First-principles data

Task: estimate the GGA-PBEsol result for Ta3V [Cmcm].
Answer: electron-phonon coupling parameter 1.176 and electron mean free path at 300 K 2.206 nm

Q: What does HLE17 give for LaIBr2 [Cmc21] (+2% uniaxial strain along [100]) (remark: doubtful)?
A: The theoretical bandgap energy is 1.20 eV.

Q: What does HSE06 hybrid DFT give for L12 Ni3Mn [Pm-3m]?
A: The theoretical bandgap energy is 0.00 eV.
When it is measured, the band gap is 0 eV (ordered fcc, metallic, no gap).

Task: estimate the GW (G₀W₀@r2SCAN) result for YSeO3F [P21/m] (-1.5% uniaxial strain along [100]).
Answer: theoretical bandgap energy 6.68 eV

Task: estimate the GGA-PBEsol result for IrSbTe [P213].
Answer: formation energy -0.42 eV per atom

Task: estimate the SevenNet-0 (machine-learned potential) result for K2MgGeSe4 [I-42m].
Answer: cell volume per atom 28.4 Å³/atom

Q: What does MACE-MPA-0 (machine-learned potential) give for ScCuTe2 [R3m]?
A: The bulk modulus B is 53 GPa.

Q: What does SevenNet-0 (machine-learned potential) give for Pd3Au [I4/mmm] (at 2 GPa)?
A: The lowest zone-center optical phonon frequency (negative if imaginary) is 91.93 cm⁻¹.

Q: What does OFR2 give for LiCaRuGa3 [R3m] (+1.5% biaxial strain in the (0001) plane)?
A: The density of electronic states g(E) within roughly 0.2 eV on either side of the Fermi level is 0.634 states/eV per atom.

Q: What does r2SCAN+rVV10 give for CaZrN2 [R-3m] (at 3 GPa)?
A: The cell volume per atom is 13.0 Å³/atom.

Q: What does r2SCAN meta-GGA give for Ruddlesden-Popper Ba2PbO4 [I4/mmm]?
A: The cell volume per atom is 17.8 Å³/atom.
Experimentally, Ba2PbO4 (I4/mmm) has a volume of 17.44 Å³/atom (diffraction).

Q: What does GGA-PBEsol give for Ga4AlSb4As [I-4m2]?
A: The cell volume per atom is 27.5 Å³/atom.